Simulation summary

r2SCAN with independent particles and HSE06's gap, where absorption reaches 1 per μm gives YAlCO (R-3m, no. 166) (remark: by direct transitions alone, 0.82 eV above the indirect gap) a photon energy at which absorption reaches 1 per μm of 2.24 eV. HSE06 predicts that LuAsO4 (I41/amd) has a calculated band gap of 5.95 eV. r2SCAN, from the optical spectrum gives HfTiSb (I4/mmm, no. 139) a plasma energy of the free electrons of 3.57 eV. r2SCAN+rVV10 predicts that AgHg2InTe4 (I-42m, no. 121) (remark: without scattering by electrons) has a lattice thermal conductivity along a at 300 K by the Boltzmann equation in r2SCAN of 0.70 W/(m K), a lattice thermal conductivity along b at 300 K by the Boltzmann equation in r2SCAN of 0.70 W/(m K), a lattice thermal conductivity along c at 300 K by the Boltzmann equation in r2SCAN of 0.60 W/(m K), a mean lattice thermal conductivity with one isotope of each element at 300 K by the Boltzmann equation in r2SCAN of 0.67 W/(m K) and a lattice thermal conductivity in its best direction at 300 K by the Boltzmann equation in r2SCAN of 0.70 W/(m K). r2SCAN predicts that Cu2CdGeTeS3 (C2, no. 5) (temperature: 300) has a lattice thermal conductivity along c at 300 K by the Boltzmann equation in r2SCAN of 2.63 W/(m K). r2SCAN's bands fitted to HSE06's (with spin-orbit coupling) predicts that SrBi2Te4 (R-3m, no. 166) has a band gap of the bands used, in HSE06 with spin-orbit coupling of 0.09 eV. r2SCAN gives NiIr3 (I4/mmm) a magnetic moment of 0.32 μB/atom. r2SCAN gives Ti5VC3 (C2/m, no. 12) a density of 4.72 g/cm³, an energy above competing phases of 58 meV/atom, a cohesive energy of 6.36 eV/atom and a states at Fermi level of 0.57 per eV per atom. When InGeTe3 (R-3) is measured, the thermal conductivity is 1.083 W/(m K) (polycrystal, 300 K, less the electrons' part, total conductivity less the Wiedemann-Franz electronic part). Boltzmann equation in PET-MAD, on a structure that the potential relaxed and DFT didn't predicts that InGeTe3 (P-31m, no. 162) (temperature: 300) has a mean lattice thermal conductivity at 300 K by the Boltzmann equation in a learned potential of 1.64 W/(m K), a lattice thermal conductivity in its best direction at 300 K by the Boltzmann equation in a learned potential of 2.14 W/(m K), a lattice thermal conductivity in its worst direction at 300 K by the Boltzmann equation in a learned potential of 0.641 W/(m K), a ratio of the best direction's lattice thermal conductivity to the worst's at 300 K by the Boltzmann equation in a learned potential of 3.34, a mean lattice thermal conductivity with one isotope of each element at 300 K by the Boltzmann equation in a learned potential of 1.66 W/(m K) and a mean width of the phonons, as a share of their frequency, at 300 K by the Boltzmann equation in a learned potential of 2.94 %. r2SCAN+U gives BaMn2O(AsO4)2 (C2, no. 5) a calculated least direct gap of 1.85 eV and a calculated band gap with spin-orbit coupling of 1.85 eV. Experimentally, GeSe (Pnma) has a work function of 5.27 eV (photoemission). r2SCAN+D4 gives GeSe (010) (Cmcm, no. 63) a work function of 4.76 eV. When Bi4Ti3O12 (phase not stated) is measured, the static permittivity is 112 (298 K, at 1 kHz). r2SCANh gives monoclinic Bi4Ti3O12 a static dielectric constant of 89.8. r2SCAN gives Bi2O2(SO4) (C2/c, no. 15) a magnetic moment of 0.00 μB/atom. r2SCAN+U gives Mn2FeTaO6 (R3) a volume of 11.2 Å³/atom. r2SCAN predicts that Zr6N (21-31) (P-31m, no. 162) has a work function of 3.55 eV. HSE06 gives NaZn2GaTe4 (I-42m, no. 121) a calculated band gap of 1.92 eV. r2SCAN with the coupling to phonons predicts that Ba2Nb5O9 (P4/mmm, no. 123) has a Sommerfeld coefficient γ in r2SCAN, with any correction for spin-orbit coupling of 6.64 mJ/(mol K²). As measured, BaB4O7 (monoclinic, P21/c) has a density of 3.57 g/cm³ (single crystal). HSE06 gives BaB4O7 (Pmn2_1, no. 31) a calculated least direct gap of 9.08 eV, a calculated band gap with spin-orbit coupling of 8.70 eV, a density of 4.59 g/cm³ and an energy above competing phases of 18 meV/atom. r2SCAN+rVV10 predicts that Cu2MgSnS4 (I-42m) has a lattice thermal conductivity along a at 300 K by the Boltzmann equation in r2SCAN of 6.66 W/(m K), a lattice thermal conductivity along b at 300 K by the Boltzmann equation in r2SCAN of 6.66 W/(m K), a lattice thermal conductivity along c at 300 K by the Boltzmann equation in r2SCAN of 5.84 W/(m K), a free path beyond which half of the heat is carried at 300 K by the Boltzmann equation in r2SCAN of 122.5 nm, a mean lattice thermal conductivity with one isotope of each element at 300 K by the Boltzmann equation in r2SCAN of 6.45 W/(m K) and a share of the heat-carrying phonons' scattering that is by four-phonon collisions at 300 K by the Boltzmann equation in r2SCAN of 17.9 %. r2SCAN gives the (11-20) surface of C14 MgCo2 (P63/mmc) a work function of 3.96 eV. r2SCAN gives MgFeO4 (Cmcm, no. 63) a magnetic moment of 0.00 μB/atom. TASK predicts that sulvanite-type Cu3VTe4 has a calculated excess of the least direct gap over the band gap in TASK of 0.28 eV. HSE06, on the structure from r2SCAN+U gives Sc3VO6 (R-3, no. 148) an electronic permittivity of 4.14. r2SCAN+rVV10 predicts that BaCu2SnS4 (10-13) (P3_121, no. 152) (remark: may be polar) has a surface energy of 0.69 J/m2.